Calculated properties

* Ge2As2Te5 (P-3m1), biaxially strained by +2.4% in the (0001) plane: rev-vdW-DF2 (remark: doubtful: the gap is so narrow that the bands may be crossed or inverted) calculated band gap 0.1 eV
* Ge2ZrSnO6 (R3m), 6 GPa: HSE06@PBE calculated band gap 3.8 eV
* In2GaN2As (P3m1), uniaxially strained by -1% along [0001]: PBE+D3 calculated band gap 0.0 eV
* Ag3SnP7 (P21/m): DFT (PBEsol) calculated band gap 0.4 eV
* zinc-blende GaN (F-43m), +1.6% biaxial strain in the (001) plane: HSE06@PBE calculated band gap 2.8 eV; vs measured: unstrained GaN (sphalerite, F-43m): band gap = 3.27 eV
* MoSSe (P-6m2): rev-vdW-DF2 calculated band gap 0.7 eV; vs measured: MoSSe (P3m1): optical gap = 1.68 eV (film, 1 layer, photoluminescence)
* TlGaZr2O6 (Amm2): HSE06@PBE calculated band gap 2.8 eV
* Ti4InAlC2 (P-6m2), (0001)-plane biaxial strain: +3%, cell clamped out of plane: DFT (PBEsol) calculated band gap 0.0 eV
* zinc-blende aluminium phosphide (F-43m), biaxially strained by +2.25% in the (001) plane: HSE06 hybrid DFT calculated band gap 2.1 eV; vs measured: unstrained AlP (F-43m): band gap = 2.42 eV (298 K)
* BaSi (barium monosilicide) (Cmcm), biaxially strained by -1.5% in the (001) plane: DFT (PBE) calculated band gap 0.0 eV
* rutile platinum(IV) oxide: DFT (PBEsol) calculated band gap 0.0 eV; vs measured: PtO2 (P-3m1): band gap = 1.8 eV (nanostructure, quoted from Jin et al.)
* Si3Ge5 (Pmm2), -0.75% biaxial strain in the (100) plane: HSE06 hybrid DFT calculated band gap 1.0 eV
* Ti3VSi4 (Pm): DFT (PBE) calculated band gap 0.0 eV
* rock-salt strontia, 2 GPa: GW (G0W0@PBE) calculated band gap 4.9 eV; vs measured: SrO (rocksalt, Fm-3m) at ambient pressure: band gap = 6.1 eV (powder, O K-edge XES and XAS)
* GaAlSb2 (R3m): DFT (PBE) calculated band gap 0.2 eV
* ZrHfSe4 (P-4m2): GW (G0W0@PBEsol) calculated band gap 0.7 eV